Simulation summary

According to HSE06, rhombohedral LiSm(CO₃)₂ [R3̄] (remark: 4f levels left out) has a calculated electronic band gap of 6.35 eV. At the PBEsol level, Li2Mg2In [R-3m] shows a bulk modulus B of 35 GPa. According to r²SCAN, monoclinic Sn₄Sb₃ [C2/m] has an electron-phonon resistivity at 300 K along the direction of highest conductivity of 15.40 micro-ohm cm, a resistivity anisotropy ρ_max/ρ_min of 1.96, a Ziman resistivity ρ_e-ph at T = 77 K (r²SCAN) of 4.78 micro-ohm cm, a temperature coefficient of resistivity (TCR) due to electron-phonon scattering at 300 K, calculated with r2SCAN of 0.342 % per K, a Drude relaxation time at 300 K (r2SCAN) of 4.8 fs and a r2SCAN plasma frequency of 6.76 eV. According to HSE06, zeta-V₂O₅ has a calculated lowest direct bandgap of 3.25 eV. In experiments on V2O5 (Pmmn), the smallest direct gap is 2.3 eV (powder, diffuse reflectance).